{"formula": "Ba2LaNbO6", "sg": "C2/m", "case": "+3% uniaxial strain along [001], other dimensions held", "xc": "HSE06@PBE", "calculated electronic band gap [eV]": 4.91}
{"formula": "IrPtSi4", "sg": "P4/mmm", "xc": "PBEsol", "calculated electronic band gap [eV]": 0.00}
{"formula": "HfTi2ZrN4", "sg": "P2/m", "xc": "LDA", "calculated electronic band gap [eV]": 0.00}
{"formula": "BiSbO4", "sg": "Cmmm", "case": "at p = 12 GPa", "xc": "r2SCAN", "calculated electronic band gap [eV]": 1.25}
{"formula": "InGaAsSb", "sg": "Pmm2", "case": "+3% (001) biaxial strain, out-of-plane dimension fixed", "xc": "LAK", "calculated electronic band gap [eV]": 0.00}
{"formula": "Ga4TeSeS2", "sg": "P3m1", "xc": "GW (G0W0@PBE)", "calculated electronic band gap [eV]": 1.29}
{"formula": "Ag2TaNbO6", "sg": "R3", "case": "(0001) plane strained biaxially by +1.5%", "xc": "optB86b-vdW", "calculated electronic band gap [eV]": 1.83}
{"formula": "SrCu2Al2O6", "sg": "I4/mcm", "xc": "PBE", "remark": "doubtful: the gap is so narrow that the bands may be crossed or inverted", "calculated electronic band gap [eV]": 0.03}
{"formula": "GeSi3", "sg": "P-4m2", "xc": "GW (G0W0@PBE)", "calculated electronic band gap [eV]": 0.78}
{"formula": "ZrO2", "sg": "P42/nmc", "case": "at 6 GPa", "xc": "HSE06", "calculated electronic band gap [eV]": 5.69, "expt.": "ZrO2 (tetragonal, P42/nmc) at ambient pressure: band gap 5.8 eV"}
{"formula": "BaSrTi2O6", "sg": "R3m", "case": "(0001) plane strained biaxially by -2%", "xc": "PBEsol+U", "calculated electronic band gap [eV]": 2.23, "expt.": "Ba0.5Sr0.5TiO3 (alloy, Pm-3m): optical gap 3.05 eV (film, spin-coated at 5500 rpm on Si, annealed at 850 C, Tauc plot from reflectance)"}
{"formula": "8H-SiC", "sg": "P63mc", "case": "-0.75% uniaxial strain along [11-20]", "xc": "r2SCAN", "calculated electronic band gap [eV]": 2.06, "expt.": "unstrained SiC (8H, P63mc): band gap 2.86 eV (indirect, exciton gap)"}
{"formula": "cubic BaZrO3", "case": "at p = 5 GPa", "xc": "HSE06", "calculated electronic band gap [eV]": 4.81, "expt.": "BaZrO3 (perovskite, Pm-3m) at ambient pressure: band gap 5.0 eV (powder, optical spectroscopy)"}
{"formula": "WSiC2", "sg": "Pm", "xc": "PBE+SOC", "calculated electronic band gap [eV]": 0.00}
{"formula": "TiVSi", "sg": "R3m", "case": "at p = 12 GPa", "xc": "rev-vdW-DF2", "calculated electronic band gap [eV]": 0.00}
{"formula": "NaLiSc2Hf4O12", "sg": "Pm", "xc": "r2SCAN", "calculated electronic band gap [eV]": 4.62}
{"formula": "Na4BaS2Br2", "sg": "P4/mmm", "xc": "SCAN", "calculated electronic band gap [eV]": 2.62}
{"formula": "Zn2SeTe", "sg": "R3m", "xc": "HSE06@PBE", "calculated electronic band gap [eV]": 1.40, "expt.": "ZnSe0.5Te0.5 (alloy, F-43m): band gap 2.3 eV"}
{"formula": "geikielite (MgTiO3)", "sg": "R-3", "xc": "PBEsol", "calculated electronic band gap [eV]": 3.59, "expt.": "band gap 3.7 eV (298 K)"}
{"formula": "Sn", "sg": "P63/mmc", "case": "+0.8% biaxial strain in the (11-20) plane", "xc": "PBEsol", "calculated electronic band gap [eV]": 0.00, "expt.": "unstrained Sn (α (gray tin), Fd-3m): band gap 0.0 eV (zero-gap)"}
{"formula": "Na6S5O", "sg": "P31m", "xc": "BLYP", "calculated electronic band gap [eV]": 0.74}
{"formula": "CrMnO4", "sg": "P2_1/m", "case": "+0.8% strain applied along the [001] axis", "xc": "PBEsol", "calculated electronic band gap [eV]": 0.00}
{"formula": "MgPb2S2Se", "sg": "Imm2", "xc": "GW (G0W0@PBE)", "calculated electronic band gap [eV]": 1.16}
{"formula": "W3MoSe7Te", "sg": "Cm", "case": "+2.25% shear strain between [001] and [010]", "xc": "PBE0", "remark": "doubtful: the k-points may have missed a band edge, or a crossing of bands", "calculated electronic band gap [eV]": 2.02}